DFT results

GeBiSbTe4, sheet
functional: DFT (LDA)
calculated VBM–CBM gap: 0.79 eV

BaS2 (space group C2/c, No. 15)
functional: DFT-PBE
volume per atom: 30.2 Å3/atom
observed: volume 29.04 Å³/atom (diffraction)

Ti2CN (space group P4/mmm, No. 123), P = 8 GPa
functional: DFT-PBEsol
electronic density of states near the Fermi level (within about 0.2 eV): 0.299 states/eV per atom
mean Fermi speed: 6.208 10⁵ m/s

w-BN (space group P63mc), -2.25% biaxial strain in the (0001) plane
functional: PW91
strain energy: 21.18 meV/atom
average in-plane stress (σxx + σyy)/2 (tensile > 0): -26.39 GPa

ZrVSiGe (space group Pmm2, No. 25), (001) plane strained biaxially by +2.4%, remaining dimensions unchanged
functional: DFT-PBEsol
electronic density of states near the Fermi level (within about 0.2 eV): 0.901 states/eV per atom
strain energy: 19.22 meV/atom
average in-plane stress (σxx + σyy)/2 (tensile > 0): 7.760 GPa

GaAsP2, two-dimensional crystal, uniaxial strain of +1.5% parallel to the shortest primitive vector
functional: WC
strain energy: 1.562 meV/atom
uniaxial stress as force per unit width (positive for tension): 1.059 N/m

PdNi3Ge4 (space group Pm, No. 6)
functional: PW91
electronic density of states near the Fermi level (within about 0.2 eV): 0.294 states/eV per atom

CoCu (space group R-3m, No. 166)
functional: rSCAN
total magnetic moment per atom: 0.90 Bohr magnetons per atom

TiVO3 (space group R3c, No. 161)
functional: PBE+U
total magnetic moment per atom: 0.60 Bohr magnetons per atom

hexagonal InGaO3 (space group P63/mmc), -2% biaxial strain in the (0001) plane
functional: DFT-PBEsol
me*: 0.20 m0

ordered BaZr0.5Ti0.5O3 (space group Pmm2, No. 25)
functional: RPBE
remark: doubtful: it includes the strain energy of another functional's geometry
formation energy from the elements: -2.98 eV per atom

HfZr2N3 (space group P2/m, No. 10), (001)-plane biaxial strain: -0.75%
functional: DFT-PBE
maximum distance from N to its first-shell neighbors: 2.318 Å
εzz (z normal to the (001) plane): 0.643 %

Ga2AsBi (space group P-4m2, No. 115), (110)-plane biaxial strain: -2.25%
functional: DFT-r2SCAN
strain energy: 8.028 meV/atom
average in-plane stress (σxx + σyy)/2 (tensile > 0): -2.198 GPa

PtNi3GeSi3 (space group Pm)
functional: DFT-PBEsol
formation energy from the elements: -0.56 eV per atom

GeTiO4 (space group Cmmm, No. 65)
functional: DFT-PBE
volume per atom: 10.3 Å3/atom

KLaTi2O6 (space group Amm2, No. 38), uniaxial strain ε = +3% along [100]
functional: DFT-PBEsol
strain energy: 8.064 meV/atom
uniaxial stress σ (positive in tension): 7.165 GPa